Simulation summary

Within DFT (LDA), WRu (space group P4/mmm) is found to have an average volume per atom of 14 Å^3/atom.
Within DFT-PBEsol, Sr2SnRuO6 (space group I4/m) is found to have a lattice constant a of 5.579 Å, a lattice constant c of 8.101 Å, a density ρ of 6.467 g/cc and an average nearest-neighbour interatomic distance of 2.106 Å.
Within DFT-PBEsol, VNiCu (space group Imm2) is found to have an electronic density of states at the Fermi level N(E_F) of 0.689 states/eV per atom and a mean Fermi velocity ⟨v_F⟩ of 3.518 10⁵ m/s.
ordered Ge0.5Si2.5N4 (space group Pm) (-2% biaxial strain in the (010) plane) was studied in GFN1-xTB (tight binding), where its electron effective mass equals 0.82 m_e.
ordered In0.8Al0.2As (space group R3m) was studied in DFT (LDA), where its average volume per atom equals 27 Å^3/atom.
Within MEAM (force field), CoAl3 (space group P4/mmm) (+2.4% biaxial strain in the (001) plane, other dimensions held) is found to have an E_strained − E_unstrained of 13.93 meV atom⁻¹ and an average in-plane stress (σ_xx + σ_yy)/2 (tensile > 0) of 6.221 GPa.
Within DFT-PBE, Si2CGe (space group P-4m2) (+2% biaxial strain in the (001) plane) is found to have an out-of-plane strain normal to (001) of -1.678 %.
Within SevenNet-0 (machine-learned potential), LuF3 (space group P-3m1) (-2.4% uniaxial strain along [0001]) (remark: without LO-TO splitting) is found to have a maximum zone-center phonon frequency (no LO-TO splitting) of 480 1/cm. In the lab, unstrained LuF3 (Pnma) shows a highest zone-centre phonon of 528 cm⁻¹ (295 K, polarized Raman).
B1 LaS was studied in PW91, where its elastic stiffness coefficient c44 equals 22.62 GPa, its polycrystalline Poisson's ratio ν (Hill average) equals 0.288, its longitudinal wave velocity of the polycrystalline aggregate equals 4.913 km s⁻¹, its transverse elastic wave velocity in the polycrystal equals 2.680 km s⁻¹ and its Debye characteristic temperature from elastic data equals 301.4 K. Experimentally, LaS (Fm-3m) has a Debye temperature of 276 K (NaCl type, calorimetric, from specific heat at helium temperatures).
HfZrSiGe (space group Pmma) (on the lattice of HfTiSiGe) was studied in DFT-r2SCAN, where its density of states N(E) averaged over approximately E_F ± 0.4 eV equals 0.384 states/eV per atom.
Within DFT-r2SCAN, Na2LaYO4 (space group C2/m) (remark: doubtful) is found to have an electron effective mass of 0.52 m_e.
Within SevenNet-0 (machine-learned potential), MoCr3O8 (space group Cmmm) is found to have a Hill shear modulus of 56.01 GPa and a VRH-averaged elastic modulus E of 150.8 GPa.
PbHg2S2Se (space group P3m1) was studied in PET-MAD-S 1.6 (machine-learned potential), where its average volume per atom equals 30 Å^3/atom.
Ba2Ag2PAs (space group P-6m2) was studied in PBE+D3, where its formation energy per atom equals -0.8 eV per atom.
SiS2 (space group P21/c) was studied in PET-OMAD-S+D3(BJ) (machine-learned potential), where its energy difference ΔE with respect to the Ibam phase equals -16.04 meV atom⁻¹.
β-tridymite SiO2 (+2.4% uniaxial strain along [11-20]) was studied in LAK (remark: doubtful), where its harmonic mean of the directional hole effective masses equals 1.587 m_e.